Computed values

crystal & symmetry & case & theory & remark & result & measured \\
\hline
Ta3S4 & P63/m & - & WC & - & theoretical bandgap 0.00 eV & - \\
ordered Hf0.5Zr0.5Cl4 & P2 & - & PET-MAD-S 1.6+D3(BJ) (machine-learned potential) & - & formation energy -2.16 eV per atom & - \\
ordered In0.75Ga0.25Se0.75S0.25 & P3m1 & - & PBE+D3(BJ) & without LO-TO splitting & highest phonon wavenumber at q = 0 (without LO–TO splitting) 277 cm-1 & - \\
Cd2HgZn3S6 & P3m1 & - & DFT-PBEsol & - & formation energy -0.61 eV per atom & - \\
C15 ZrV2 & - & - & DFT-PBEsol & - & average volume per atom 15.9 Å3/atom & volume 17.01 Å³/atom (diffraction) \\
ordered W0.5Mo0.5SSe & Pm & under biaxial strain of -3% in the (001) plane & DFT (r2SCAN) & - & hole eff. mass (directional harmonic avg.) 0.965 m_e & - \\
HfZrSi2 & P21/m & +0.5% biaxial strain in the (001) plane & DFT (LDA) & - & theoretical bandgap 0.00 eV & - \\
ordered GaTe0.5Se0.25S0.25 & P3m1 & - & PBE+D3(BJ) & - & hole eff. mass (directional harmonic avg.) 0.262 m_e & - \\
Si4GeC3 & P-43m & (001)-plane biaxial strain: +3%, cell clamped out of plane & DFT-PBE & doubtful & DOS within ~0.2 eV of EF 0.108 states/eV per atom & - \\
mercurous bromide (HgBr) & I4/mmm & - & PET-OMAD-S (machine-learned potential) & doubtful: it includes the strain energy of another functional's geometry & formation energy -0.50 eV per atom & formation enthalpy -49.42 kcal/mol for Hg2Br2 (298 K) \\
Mg2CdPAs & P3m1 & under biaxial strain of +2.4% in the (0001) plane & DFT-PBE & - & average volume per atom 21.9 Å3/atom & - \\
Mg5Zn3S8 & R3m & at 10 GPa & DFT-PBE & - & hole eff. mass (directional harmonic avg.) 0.862 m_e & - \\